At the r²SCAN+rVV10 level, I_{S} in orthorhombic Ge2SSe (#31) (1 out of 8) shows a calculated largest energy gap near the Fermi level of 1.059 eV and a calculated highest occupied to lowest unoccupied eigenvalue gap of 0.000 eV. As measured, undoped Ge2SSe (alloy, Pnma) has a band gap of 1.28 eV (optical absorption).

According to r2SCAN, the (11-20) surface plane of rhombohedral Ga2CO (#160) (slab thickness = 4.9 Å) has an ionization potential of 5.08 eV.

According to SevenNet-l3i5 (machine-learned potential), monoclinic HfVO4 (#11) has a bulk elastic modulus of 106 GPa.

According to LDA, the (110) surface plane of antifluorite Na2Se (slab thickness = 9.7 Å) has an ionization potential of 4.81 eV.

At the SCAN level, a sheet of Sb2Se3 (Pnma) (2 layers) shows an EA of 4.26 eV. As measured, Sb2Se3 (Pnma) has an electron affinity of 4.15 eV.

According to PBE, the (110) surface plane of tetragonal FeNiZnSn (#99) (slab thickness = 6.4 Å) has a mean nearest-neighbour distance of 2.544 Å, a film thickness (nucleus to nucleus) of 5.000 Å and a shortest interatomic distance of 2.437 Å.

According to revPBE, Zn substituting for Na (next to 6 Li, 1 Se and 3 Te) in Na2Li2TeSe (R3m) (12.5% Zn) (remark: doubtful) has a net spin magnetisation per cell of 0.103 μB and a maximum site-projected spin moment of 0.025 μB.

At the PET-OMat-S (machine-learned potential) level, the (010) surface plane of orthorhombic NiGe (slab thickness = 5.1 Å) shows a surface formation energy of 1.33 J m-2.

At the LDA level, a two-dimensional structure of rhombohedral MnNiTe2 (#160) (1-layer) (remark: doubtful) shows an E_vac − EF of 4.52 eV.

According to PBEsol, the (100) surface of Cu3In2AlO6 (C2/m) (7.0 Å film) has a calculated band gap of 0.16 eV.

According to PBEsol, orthorhombic AgInCuSn (#31) has a density of states within about 0.2 eV of the Fermi energy of 0.357 states/eV per atom.

According to r2SCAN, triclinic In5GaAs2P4 (#1) has an average electron effective mass of 0.07 m_e.